First-principles data

SevenNet-l3i5 (machine-learned potential) predicts that PbZnTe2 (space group P3m1) has a lowest optical phonon at the zone centre (negative if imaginary) of 17.47 cm⁻¹.

vdW-DF-C09 gives ordered W0.25Mo0.75S2 (space group Imm2) (-1% (010) biaxial strain) a theoretical smallest direct gap of 1.490 eV.

optB88-vdW gives tantalum titanium nitride (Ta2TiN3) (space group P-6) a density of states within about 0.2 eV of the Fermi level of 0.252 states/eV per atom.

DFT-PBE predicts that intermetallic PtCuIn (space group F-43m) (remark: doubtful: it includes the strain energy of another functional's geometry) has a formation energy of -0.09 eV/atom.

B3LYP predicts that B1 rubidium fluoride has a theoretical smallest direct gap of 7.745 eV. Experiment gives it a band gap of 10.0 eV (cubic NaCl).

DFT-r2SCAN gives calcium aluminum silicide (CaAl2Si2) (space group P-3m1) (+2% (0001) biaxial strain) a volume of 21.7 Å³/atom. When unstrained CaAl2Si2 (P-3m1) is measured, the volume is 21.11 Å³/atom (diffraction).

DFT-r2SCAN gives B3 aluminum antimonide (-2.4% (001) biaxial strain) a volume of 28.8 Å³/atom. Experimentally, unstrained AlSb (F-43m) has a volume of 28.86 Å³/atom (diffraction).

rev-vdW-DF2 gives titanium platinum selenide (TiPtSe4) (space group P2/m) (pressure: 8 GPa) (remark: doubtful) a density of states within about 0.2 eV of the Fermi level of 0.305 states/eV per atom.

DFT-r2SCAN gives NaLiPd6 (space group C2/m) (-2% biaxial strain in the (001) plane) a density of states within about 0.2 eV of the Fermi level of 1.117 states/eV per atom, an energy relative to the unstrained cell of 5.778 meV/atom and a mean in-plane stress, positive in tension of -3.082 GPa.

DFT-PBEsol predicts that zinc blende Si0.5Ge0.5 has a theoretical band gap of 0.47 eV. In the lab, Si0.5Ge0.5 (alloy, amorphous) shows an optical gap of 1.43 eV (film, hydrogenated a-Si,Ge:H, about 50 at.% Ge, magnetron sputtered, Tauc plot).

DFT (LDA) predicts that SiZrO4 (space group Cmmm) has a theoretical band gap of 1.34 eV. Experiment gives SiZrO4 (body-centred tetragonal, I41/amd) a band gap of 6.5 eV (approximate).

Stillinger-Weber (force field) gives Cd5SeTe4 (space group Imm2) a volume of 32.6 Å³/atom.

SevenNet-0+D3(BJ) (machine-learned potential) predicts that NaMgAs (space group P4/nmm) has a volume of 21.9 Å³/atom. In experiments on it, the volume is 23.26 Å³/atom (diffraction).

PBE+D3(BJ) gives titanium platinum sulfide (TiPtS4) (space group P3m1) a bulk modulus of 44 GPa.

DFT-PBE gives scandium aluminum nitride (ScAl2N3) (space group Cm) (uniaxial [100] strain of +2.4%) a volume of 12.0 Å³/atom.

DFT (LDA) gives Zr3VC4 (space group Pm-3m) (+2% biaxial strain in the (110) plane) a density of states within about 0.2 eV of the Fermi level of 0.349 states/eV per atom, an energy relative to the unstrained cell of 15.76 meV/atom and a mean in-plane stress, positive in tension of 10.49 GPa.

SevenNet-l3i5+D3(BJ) (machine-learned potential) gives fluorite-type mercuric fluoride (pressure: 2.5 GPa) a volume of 14.3 Å³/atom. Experiment gives HgF2 (Fm-3m) at ambient pressure a volume of 14.17 Å³/atom (diffraction).

DFT-r2SCAN gives intermetallic RuCu2 (space group Fm-3m) (using the CoCu2 cell parameters) a net magnetic moment of 0.62 μB/atom.

DFT-r2SCAN predicts that RuSi (space group Fm-3m) has a mean Fermi velocity of 3.408 10⁵ m/s and an energy relative to the P213 structure of 713.0 meV/atom.

BLYP predicts that vanadium molybdenum sulfide (VMoS4) (space group P-6m2) has a density of states within about 0.2 eV of the Fermi level of 0.318 states/eV per atom, a spin polarisation near the Fermi level of -37.75 % and a largest spin moment on one atom of 0.712 μB.

r²SCAN+D4 gives sulfur (space group P3221) (-0.75% (0001) biaxial strain) a mean electron effective mass of 0.63 m_e.

DFT-PBEsol predicts that intermetallic MnCo3PtNi3 (space group P-4m2) has a volume of 11.2 Å³/atom.

GFN1-xTB (tight binding) gives ordered Mo0.5W0.5S2 (space group P-6m2) (-0.5% (0001) biaxial strain) (remark: doubtful: it relaxed to a cell whose proportions differ from the given one's by over 8%; without LO-TO splitting) a highest zone-center phonon frequency of 448 cm-1.

PET-OMat-S (machine-learned potential) predicts that manganese copper cadmium antimonide (Mn2CuCdSb2) (space group R3m) (remark: without LO-TO splitting) has a highest zone-center phonon frequency of 200 cm-1.

DFT (LDA) predicts that Al3P2As (space group Imm2) has a longitudinal speed of sound in a polycrystal of 7.100 km/s, a transverse speed of sound in a polycrystal of 4.024 km/s and an elastic Debye temperature of 484.9 K.

DFT-PBEsol predicts that a sheet of CrTe2 (+4% uniaxial strain in its plane, at right angles to a shortest lattice vector) has a density of states within about 0.2 eV of the Fermi level of 0.661 states/eV per atom, a spin polarisation near the Fermi level of 69.26 %, a largest spin moment on one atom of 2.638 μB and a uniaxial stress, positive in tension of 1.272 N/m.

DFT-PBE gives ScInSi2O7 (space group C2) ([010]–[001] shear strain: +3%) a mean distance to the nearest neighbour of 1.727 Å, a shortest distance from Sc to its first shell of neighbours of 2.086 Å and a longest distance from Sc to its first shell of neighbours of 2.201 Å.

MACE-MPA-0 (machine-learned potential) predicts that CsRbAgAuCl6 (space group F-43m) has a formation energy of -1.14 eV/atom.

GW (G₀W₀@PBE) predicts that RbBr2Cl (space group P4/mmm) (remark: doubtful: the step to a band edge, which was taken from another method's bands, may not hold here) has a theoretical smallest direct gap of 3.885 eV.

DFT-r2SCAN predicts that chromium thallium oxide (Cr2TlO5) (space group Pmn21) has a largest spin moment on one atom of 1.910 μB.

revPBE gives titanium tungsten aluminum carbide (Ti2W2AlC3) (space group P3m1) (uniaxial [0001] strain of +1%) a density of states within about 0.4 eV of the Fermi level of 0.294 states/eV per atom.

DFT-PBEsol predicts that orthorhombic silver sulfate (space group Fddd) (ε_biax = -3% in the (100) plane, all other strains zero) has a theoretical smallest direct gap of 1.535 eV.